Computed values

r2SCAN meta-GGA gives LaRhSi2 (lanthanum rhodium silicide) in Cmcm, No. 63 a phonon cut-off frequency ν_max of 361 cm^-1, a first moment of the normalized phonon density of states of 191 cm^-1, a Debye temperature ΘD based on the mean phonon frequency ⟨ω⟩ of 366 K, a maximum phonon gap width Δω_max of 0 cm^-1, an energy of zero-point lattice vibrations of 35.5 meV/atom and a mass-specific isochoric heat capacity at 298 K of 0.308 J/(g K). r2SCAN meta-GGA predicts that PrFeGe3 (praseodymium iron germanide) in I4mm, No. 107 has a phonon cut-off frequency ν_max of 312 cm^-1, a first moment of the normalized phonon density of states of 156 cm^-1, a Debye temperature ΘD based on the mean phonon frequency ⟨ω⟩ of 299 K, a maximum phonon gap width Δω_max of 44 cm^-1, an energy of zero-point lattice vibrations of 29.0 meV/atom and a mass-specific isochoric heat capacity at 298 K of 0.284 J/(g K). r2SCAN meta-GGA gives half-Heusler SnPtMn a phonon cut-off frequency ν_max of 196 cm^-1, a first moment of the normalized phonon density of states of 134 cm^-1, a Debye temperature ΘD based on the mean phonon frequency ⟨ω⟩ of 257 K, a maximum phonon gap width Δω_max of 0 cm^-1, an energy of zero-point lattice vibrations of 24.9 meV/atom and a mass-specific isochoric heat capacity at 298 K of 0.195 J/(g K). r2SCAN meta-GGA predicts that Zn2GeO4 in R-3, No. 148 has a phonon cut-off frequency ν_max of 814 cm^-1, a maximum longitudinal phonon frequency at the Gamma point of 814 cm^-1, a first moment of the normalized phonon density of states of 365 cm^-1, a Debye temperature ΘD based on the mean phonon frequency ⟨ω⟩ of 701 K, a maximum phonon gap width Δω_max of 132 cm^-1 and an energy of zero-point lattice vibrations of 68.0 meV/atom. r2SCAN+rVV10 gives ZnCr2Te4 in Fd-3m (remark: may be too low, without LO-TO splitting) a phonon cut-off frequency ν_max of 263 cm^-1. r2SCAN meta-GGA gives NaBa4CuO10C2 in I-42m, No. 121 a phonon cut-off frequency ν_max of 1483 cm^-1, a maximum longitudinal phonon frequency at the Gamma point of 1482 cm^-1, a first moment of the normalized phonon density of states of 400 cm^-1, a Debye temperature ΘD based on the mean phonon frequency ⟨ω⟩ of 767 K, a maximum phonon gap width Δω_max of 317 cm^-1 and an energy of zero-point lattice vibrations of 74.4 meV/atom. r2SCAN meta-GGA gives CoGa2S4 in I-42m a phonon cut-off frequency ν_max of 390 cm^-1, a maximum longitudinal phonon frequency at the Gamma point of 387 cm^-1, a first moment of the normalized phonon density of states of 231 cm^-1, a Debye temperature ΘD based on the mean phonon frequency ⟨ω⟩ of 444 K, a maximum phonon gap width Δω_max of 33 cm^-1 and an energy of zero-point lattice vibrations of 43.0 meV/atom. r2SCAN meta-GGA predicts that Gd3InO6 in R-3 has a phonon cut-off frequency ν_max of 613 cm^-1, a first moment of the normalized phonon density of states of 294 cm^-1, a Debye temperature ΘD based on the mean phonon frequency ⟨ω⟩ of 564 K, a maximum phonon gap width Δω_max of 10 cm^-1, an energy of zero-point lattice vibrations of 54.6 meV/atom and a mass-specific isochoric heat capacity at 298 K of 0.302 J/(g K). r2SCAN meta-GGA gives Ru7IrO16 (ruthenium iridium oxide) in Immm, No. 71 (remark: may be too low, without LO-TO splitting) a phonon cut-off frequency ν_max of 720 cm^-1. r2SCAN meta-GGA predicts that MoTmO4Cl in C2/m, No. 12 has a phonon cut-off frequency ν_max of 1007 cm^-1, a maximum longitudinal phonon frequency at the Gamma point of 1006 cm^-1, a first moment of the normalized phonon density of states of 335 cm^-1, a Debye temperature ΘD based on the mean phonon frequency ⟨ω⟩ of 642 K, a maximum phonon gap width Δω_max of 341 cm^-1 and an energy of zero-point lattice vibrations of 62.3 meV/atom. r2SCAN+rVV10 predicts that Ba5Bi3O (barium bismuth oxide) in I4/mcm, No. 140 (remark: may be too low, without LO-TO splitting) has a phonon cut-off frequency ν_max of 339 cm^-1. r2SCAN meta-GGA predicts that pyrochlore Cd2Sb2O7 has a phonon cut-off frequency ν_max of 850 cm^-1, a first moment of the normalized phonon density of states of 352 cm^-1, a Debye temperature ΘD based on the mean phonon frequency ⟨ω⟩ of 676 K, a maximum phonon gap width Δω_max of 101 cm^-1, an energy of zero-point lattice vibrations of 65.5 meV/atom and a mass-specific isochoric heat capacity at 298 K of 0.363 J/(g K). r2SCAN+rVV10 gives (NH4)2S2O8 in P21/c a phonon cut-off frequency ν_max of 3464 cm^-1, a maximum longitudinal phonon frequency at the Gamma point of 3464 cm^-1, a first moment of the normalized phonon density of states of 1023 cm^-1, a Debye temperature ΘD based on the mean phonon frequency ⟨ω⟩ of 1963 K, a maximum phonon gap width Δω_max of 1545 cm^-1 and an energy of zero-point lattice vibrations of 190.3 meV/atom. r2SCAN+rVV10 predicts that ScPSe2S2 in P-1, No. 2 has a phonon cut-off frequency ν_max of 550 cm^-1, a maximum longitudinal phonon frequency at the Gamma point of 550 cm^-1, a first moment of the normalized phonon density of states of 228 cm^-1, a Debye temperature ΘD based on the mean phonon frequency ⟨ω⟩ of 438 K, a maximum phonon gap width Δω_max of 111 cm^-1 and an energy of zero-point lattice vibrations of 42.5 meV/atom. r2SCAN meta-GGA predicts that wurtzstannite CdCu2GeS4 has a phonon cut-off frequency ν_max of 396 cm^-1, a maximum longitudinal phonon frequency at the Gamma point of 396 cm^-1, a first moment of the normalized phonon density of states of 200 cm^-1, a Debye temperature ΘD based on the mean phonon frequency ⟨ω⟩ of 384 K, a maximum phonon gap width Δω_max of 64 cm^-1 and an energy of zero-point lattice vibrations of 37.2 meV/atom. r2SCAN meta-GGA predicts that Na3NiH5 (sodium nickel hydride) in Cmcm, No. 63 has a phonon cut-off frequency ν_max of 1905 cm^-1, a first moment of the normalized phonon density of states of 597 cm^-1, a Debye temperature ΘD based on the mean phonon frequency ⟨ω⟩ of 1145 K, a maximum phonon gap width Δω_max of 451 cm^-1, an energy of zero-point lattice vibrations of 111.0 meV/atom and a mass-specific isochoric heat capacity at 298 K of 1.07 J/(g K). r2SCAN meta-GGA predicts that BaIr2O6 in R3 (remark: may be too low, without LO-TO splitting) has a phonon cut-off frequency ν_max of 705 cm^-1. Experiment gives Sm2O3 (phase not stated) a Debye temperature of 426 K. r2SCAN meta-GGA gives monoclinic Sm2O3 a phonon cut-off frequency ν_max of 607 cm^-1, a maximum longitudinal phonon frequency at the Gamma point of 607 cm^-1, a first moment of the normalized phonon density of states of 286 cm^-1, a Debye temperature ΘD based on the mean phonon frequency ⟨ω⟩ of 548 K, a maximum phonon gap width Δω_max of 0 cm^-1 and an energy of zero-point lattice vibrations of 53.1 meV/atom. r2SCAN meta-GGA gives SrScO(AsO4) in C2/c a phonon cut-off frequency ν_max of 878 cm^-1, a maximum longitudinal phonon frequency at the Gamma point of 875 cm^-1, a first moment of the normalized phonon density of states of 367 cm^-1, a Debye temperature ΘD based on the mean phonon frequency ⟨ω⟩ of 704 K, a maximum phonon gap width Δω_max of 53 cm^-1 and an energy of zero-point lattice vibrations of 68.2 meV/atom. r2SCAN+rVV10 gives bismuthinite (Bi2S3) in Pnma a phonon cut-off frequency ν_max of 305 cm^-1, a first moment of the normalized phonon density of states of 157 cm^-1, a Debye temperature ΘD based on the mean phonon frequency ⟨ω⟩ of 300 K, a maximum phonon gap width Δω_max of 0 cm^-1, an energy of zero-point lattice vibrations of 29.1 meV/atom and a mass-specific isochoric heat capacity at 298 K of 0.229 J/(g K). r2SCAN meta-GGA predicts that Sr3IrO6 in R-3 has a phonon cut-off frequency ν_max of 703 cm^-1, a first moment of the normalized phonon density of states of 305 cm^-1, a Debye temperature ΘD based on the mean phonon frequency ⟨ω⟩ of 585 K, a maximum phonon gap width Δω_max of 80 cm^-1, an energy of zero-point lattice vibrations of 56.7 meV/atom and a mass-specific isochoric heat capacity at 298 K of 0.368 J/(g K). Experiment gives MnGa4 (Im-3m) a Debye temperature of 389 K (cubic PtHg4 type, calorimetric, relaxation calorimetry). r2SCAN meta-GGA predicts that intermetallic MnGa4 in Im-3m, No. 229 has a phonon cut-off frequency ν_max of 349 cm^-1, a first moment of the normalized phonon density of states of 172 cm^-1, a Debye temperature ΘD based on the mean phonon frequency ⟨ω⟩ of 330 K, a maximum phonon gap width Δω_max of 15 cm^-1, an energy of zero-point lattice vibrations of 32.0 meV/atom and a mass-specific isochoric heat capacity at 298 K of 0.348 J/(g K). r2SCAN meta-GGA gives NbP (niobium phosphide) in I4_1md, No. 109 (remark: may be too low, without LO-TO splitting) a phonon cut-off frequency ν_max of 414 cm^-1. r2SCAN meta-GGA gives YIr2Si2 (yttrium iridium silicide) in I4/mmm, No. 139 a phonon cut-off frequency ν_max of 487 cm^-1, a first moment of the normalized phonon density of states of 228 cm^-1, a Debye temperature ΘD based on the mean phonon frequency ⟨ω⟩ of 438 K, a maximum phonon gap width Δω_max of 146 cm^-1, an energy of zero-point lattice vibrations of 42.4 meV/atom and a mass-specific isochoric heat capacity at 298 K of 0.209 J/(g K). When As2O5 (P212121) is measured, the Debye temperature is 240 K (measured at about half the Debye temperature). r2SCAN meta-GGA gives As2O5 in P2_12_12_1, No. 19 a phonon cut-off frequency ν_max of 968 cm^-1, a maximum longitudinal phonon frequency at the Gamma point of 968 cm^-1, a first moment of the normalized phonon density of states of 452 cm^-1, a Debye temperature ΘD based on the mean phonon frequency ⟨ω⟩ of 867 K, a maximum phonon gap width Δω_max of 67 cm^-1 and an energy of zero-point lattice vibrations of 84.0 meV/atom. r2SCAN meta-GGA gives CdZnO2 in Pmn21 a phonon cut-off frequency ν_max of 542 cm^-1, a maximum longitudinal phonon frequency at the Gamma point of 539 cm^-1, a first moment of the normalized phonon density of states of 284 cm^-1, a Debye temperature ΘD based on the mean phonon frequency ⟨ω⟩ of 545 K, a maximum phonon gap width Δω_max of 104 cm^-1 and an energy of zero-point lattice vibrations of 52.9 meV/atom. r2SCAN+U gives MgNiPdO4 (magnesium nickel palladium oxide) in Imma, No. 74 (remark: may be too low, without LO-TO splitting) a phonon cut-off frequency ν_max of 669 cm^-1. r2SCAN meta-GGA gives KLiZnO2 (potassium lithium zinc oxide) in C2/m, No. 12 a phonon cut-off frequency ν_max of 648 cm^-1, a maximum longitudinal phonon frequency at the Gamma point of 648 cm^-1, a first moment of the normalized phonon density of states of 307 cm^-1, a Debye temperature ΘD based on the mean phonon frequency ⟨ω⟩ of 589 K, a maximum phonon gap width Δω_max of 18 cm^-1 and an energy of zero-point lattice vibrations of 57.1 meV/atom. r2SCAN+rVV10 gives Au(AsF6)2 in P-1 a phonon cut-off frequency ν_max of 782 cm^-1, a maximum longitudinal phonon frequency at the Gamma point of 782 cm^-1, a first moment of the normalized phonon density of states of 334 cm^-1, a Debye temperature ΘD based on the mean phonon frequency ⟨ω⟩ of 640 K, a maximum phonon gap width Δω_max of 97 cm^-1 and an energy of zero-point lattice vibrations of 62.1 meV/atom. r2SCAN+rVV10 gives Tl2TeS3 in Pnma, No. 62 a phonon cut-off frequency ν_max of 349 cm^-1, a first moment of the normalized phonon density of states of 128 cm^-1, a Debye temperature ΘD based on the mean phonon frequency ⟨ω⟩ of 245 K, a maximum phonon gap width Δω_max of 83 cm^-1, an energy of zero-point lattice vibrations of 23.8 meV/atom and a mass-specific isochoric heat capacity at 298 K of 0.226 J/(g K). r2SCAN+rVV10 gives BiAlCl6 (bismuth aluminum chloride) in P2_1/c, No. 14 a phonon cut-off frequency ν_max of 533 cm^-1, a first moment of the normalized phonon density of states of 181 cm^-1, a Debye temperature ΘD based on the mean phonon frequency ⟨ω⟩ of 347 K, a maximum phonon gap width Δω_max of 110 cm^-1, an energy of zero-point lattice vibrations of 33.6 meV/atom and a mass-specific isochoric heat capacity at 298 K of 0.406 J/(g K). r2SCAN meta-GGA gives Al2Rb2Si3O10 in Fdd2, No. 43 a phonon cut-off frequency ν_max of 1135 cm^-1, a maximum longitudinal phonon frequency at the Gamma point of 1135 cm^-1, a first moment of the normalized phonon density of states of 471 cm^-1, a Debye temperature ΘD based on the mean phonon frequency ⟨ω⟩ of 904 K, a maximum phonon gap width Δω_max of 163 cm^-1 and an energy of zero-point lattice vibrations of 87.7 meV/atom.